DFT results

Calculations on MnWAl2 (#123) (on the lattice of MnFeAl2) with PBE yield a net spin moment of 0.68 Bohr magnetons per atom.

With r2SCAN+rVV10, we obtain for Re2O4Cl5 (#1) (+1.5% biaxial strain in the (001) plane) a net spin moment of 0.09 Bohr magnetons per atom.

Calculations on NdVO3 (#221) (at 3 GPa) with PBEsol yield a net spin moment of 0.71 Bohr magnetons per atom.

Calculations on TaCrC2 (P4/mmm) with r2SCAN yield a net spin moment of 0.63 Bohr magnetons per atom.

With PBE, we obtain for half-Heusler PdMnSb (#216) a net spin moment of 1.36 Bohr magnetons per atom. Measurements on PdMnSb (F-43m) find a saturation moment per atom of 1.32 μB (C1b).

Calculations on hcp Co (P63/mmc) with PBE yield a net spin moment of 1.63 Bohr magnetons per atom. In experiments on Co (P63/mmc), the saturation moment per atom is 1.74 μB (0 K).

With PBEsol, we obtain for corundum V2O3 (#167) (-1% biaxial strain in the (10-10) plane) a net spin moment of 0.43 Bohr magnetons per atom.

With PBE+U, we obtain for Gd3SnGe4 (#190) a net spin moment of 0.00 Bohr magnetons per atom.

With PBE, we obtain for Sr2CrReO6 (#225) (+1% biaxial strain in the (001) plane) (remark: doubtful) a net spin moment of 0.10 Bohr magnetons per atom. In experiments on Sr2CrReO6 (Fm-3m), the saturation moment per atom is 0.129 μB (film, magnetometry).

With PBE, we obtain for double perovskite LiLa2RuO6 (-1.5% uniaxial strain along [010]) (remark: not the ground state) a net spin moment of 0.30 Bohr magnetons per atom.

Calculations on MgMnTe2 (P-4m2) (+2.4% uniaxial strain along [001], other dimensions held) with r2SCAN yield a net spin moment of 0.00 Bohr magnetons per atom.

With PBE, we obtain for Fe14CoNi (#65) (+2% biaxial strain in the (001) plane, other dimensions held) a net spin moment of 2.34 Bohr magnetons per atom.

Calculations on MnCo3PtNi3 (P-4m2) with PBEsol yield a net spin moment of 1.15 Bohr magnetons per atom.

Calculations on Fe3CoPtNi (#156) with PBEsol yield a net spin moment of 1.68 Bohr magnetons per atom.

With PBE, we obtain for GdAuIn (P-62m) a net spin moment of 2.38 Bohr magnetons per atom.

With PBE, we obtain for IrCoAgAl (F-43m) a net spin moment of 0.31 Bohr magnetons per atom.

Calculations on Fe7Co (#10) with PBE yield a net spin moment of 2.30 Bohr magnetons per atom.

With PBE, we obtain for Sr2RuSnO6 (#87) (at 2.5 GPa) a net spin moment of 0.20 Bohr magnetons per atom.

Calculations on L10 NiFe (P4/mmm) with LDA yield a net spin moment of 1.60 Bohr magnetons per atom. Experimentally, Fe0.5Ni0.5 (alloy, Fm-3m) has a saturation moment per atom of 1.69 μB (experimental value quoted from Swartzendruber et al.).

Calculations on CoAgAl2 (#123) (spins alternating (100) planes) with LDA yield a net spin moment of 0.00 Bohr magnetons per atom.

Calculations on NiAu (#166) with optB88-vdW yield a net spin moment of 0.20 Bohr magnetons per atom.

Calculations on cubic BaFeO3 (#221) (spins ferromagnetic) with PBEsol yield a net spin moment of 0.71 Bohr magnetons per atom. Experiment gives BaFeO3 (cubic perovskite, Pm-3m) a saturation moment per atom of 0.7 μB (powder, in a saturating field, magnetisation).

Calculations on α-Na2IrO3 with LDA yield a net spin moment of 0.13 Bohr magnetons per atom.

With LDA, we obtain for NaTiSSe (Pmm2) a net spin moment of 0.19 Bohr magnetons per atom.

With PBE, we obtain for FePd6In (#123) (on the lattice of FePd6Au) a net spin moment of 0.55 Bohr magnetons per atom.

With PBE, we obtain for SmPtSi3 (#107) (-1.5% biaxial strain in the (001) plane, other dimensions held) a net spin moment of 1.13 Bohr magnetons per atom.

Calculations on Mn3GaN (Pm-3m) with SCAN yield a net spin moment of 1.87 Bohr magnetons per atom.

With TPSS, we obtain for MnFePtNi (#47) (-3% uniaxial strain along [100]) a net spin moment of 1.87 Bohr magnetons per atom.

Calculations on CaMn2Sb2 (P-3m1) (-2.4% biaxial strain in the (0001) plane, other dimensions held) with BLYP yield a net spin moment of 0.00 Bohr magnetons per atom.

With PBE+U, we obtain for Cs2TlFeF6 (#225) a net spin moment of 0.00 Bohr magnetons per atom.

Calculations on CoAg2Cu (#25) with WC yield a net spin moment of 0.40 Bohr magnetons per atom.

With RPBE, we obtain for RhCo (#227) a net spin moment of 1.14 Bohr magnetons per atom.